When U2RuGa8 (P4/mmm) is measured, the volume is 18.53 Å³/atom (diffraction). Calculations on U2RuGa8 (space group P4/mmm, no. 123) with HSE06 hybrid DFT (remark: not the ground state; doubtful) yield a volume per atom of 19 Å^3/atom. With MACE-MPA-0 (machine-learned potential), we obtain for SnGe4Se5 (space group C2/m) (+1% uniaxial strain along [100]) a volume per atom of 24 Å^3/atom. With PET-OMat-S (machine-learned potential), we obtain for SrCaFeGeO6 (space group P42/mmc, no. 131) a volume per atom of 12 Å^3/atom. With r2SCAN meta-GGA, we obtain for ZnWN2 (space group P63mc, no. 186) (5 GPa) a volume per atom of 10 Å^3/atom. Calculations on AgCd2InSe4 (space group Cm) with PET-OMat-S (machine-learned potential) yield a volume per atom of 29 Å^3/atom. Calculations on Ti4Co2LiIn4 (space group P2/m, no. 10) with BEEF-vdW yield a volume per atom of 18 Å^3/atom. Measurements on C3S8 (P-1) at ambient pressure find a volume of 20.98 Å³/atom (diffraction). With optB88-vdW, we obtain for C3S8 (space group P-1, no. 2) (1 GPa) a volume per atom of 19 Å^3/atom. Calculations on HgInBr4 (space group P-1, no. 2) with rev-vdW-DF2 yield a volume per atom of 33 Å^3/atom. Calculations on MgLiP (space group P4/nmm, no. 129) with BEEF-vdW yield a volume per atom of 16 Å^3/atom. With BEEF-vdW, we obtain for MgHg3Se4 (space group Pc) a volume per atom of 31 Å^3/atom. With HSE06+D3, we obtain for C2H8FNOGe (space group P-1, no. 2) (4.5 GPa) a volume per atom of 8 Å^3/atom. Calculations on BaIn6Sn2 (space group P4/mmm) with HSE06 hybrid DFT yield a volume per atom of 30 Å^3/atom. Calculations on CoTiN2 (space group P3m1, no. 156) with PET-OMat-S (machine-learned potential) yield a volume per atom of 10 Å^3/atom. With MACE-MPA-0 (machine-learned potential), we obtain for Pb3MgHg2Te6 (space group Cmmm) a volume per atom of 32 Å^3/atom. Calculations on La2YIn3S6 (space group C2/m) (+0.75% biaxial strain in the (010) plane) with DFT (PBEsol) yield a volume per atom of 27 Å^3/atom. Calculations on CsNa2Sb (space group Fm-3m, no. 225) with HSE06 hybrid DFT yield a volume per atom of 33 Å^3/atom. Calculations on In3GaSe4 (space group P3m1, no. 156) (-0.8% strain applied along the [11-20] axis) with PET-OMat-S+D3(BJ) (machine-learned potential) yield a volume per atom of 28 Å^3/atom. With r2SCAN meta-GGA, we obtain for MgPb3TeS2Se (space group P1, no. 1) a volume per atom of 28 Å^3/atom. Calculations on PtCuO2 (space group R-3m, no. 166) with SevenNet-0 (machine-learned potential) yield a volume per atom of 11 Å^3/atom. Measurements on unstrained Ag3P11 (Cm) find a volume of 20.31 Å³/atom (diffraction). Calculations on Ag3P11 (space group Cm, no. 8) (under biaxial strain of +1% in the (100) plane) with PET-OMat-S (machine-learned potential) yield a volume per atom of 21 Å^3/atom. With EAM (force field), we obtain for TiCo6Al6 (space group Immm, no. 71) a volume per atom of 15 Å^3/atom. When unstrained CrSi2 (P6422) is measured, the volume is 12.02 Å³/atom (diffraction). With HSE06 hybrid DFT, we obtain for C40 CrSi2 (space group P6222) (+1.5% biaxial strain in the (0001) plane) a volume per atom of 12 Å^3/atom. With r²SCAN+rVV10, we obtain for K3NaNb4O12 (space group Im-3m) a volume per atom of 13 Å^3/atom. Calculations on Li4SrAs2 (space group R-3m, no. 166) with PET-MAD-S 1.6 (machine-learned potential) yield a volume per atom of 19 Å^3/atom. Calculations on Zr3Ti3Ir2 (space group R32) with DFT (PBEsol) yield a volume per atom of 17 Å^3/atom. With SevenNet-0 (machine-learned potential), we obtain for Ca2MgNi4Ga3 (space group P-4m2, no. 115) a volume per atom of 17 Å^3/atom. With DFT (PBEsol), we obtain for Pr2Fe2O3Se2 (space group I4/mmm) (-1.5% biaxial strain in the (001) plane) a volume per atom of 15 Å^3/atom. Calculations on Xe (space group P63/mmc) (at 8 GPa) with rVV10 yield a volume per atom of 37 Å^3/atom. With DFT (PBEsol), we obtain for Y6Te2S (space group C2/m, no. 12) (remark: doubtful: the cell's symmetry or starting geometry may have kept it from a lower structure) a volume per atom of 29 Å^3/atom. With rev-vdW-DF2, we obtain for Nb2MoTe6 (space group C2/m) (+1% biaxial strain in the (100) plane) a volume per atom of 27 Å^3/atom. Calculations on SrAl2HfO6 (space group R32, no. 155) with DFT (PBEsol) yield a volume per atom of 10 Å^3/atom. With DFT (PBEsol), we obtain for Rh2CuAl3 (space group P4/mmm, no. 123) a volume per atom of 13 Å^3/atom.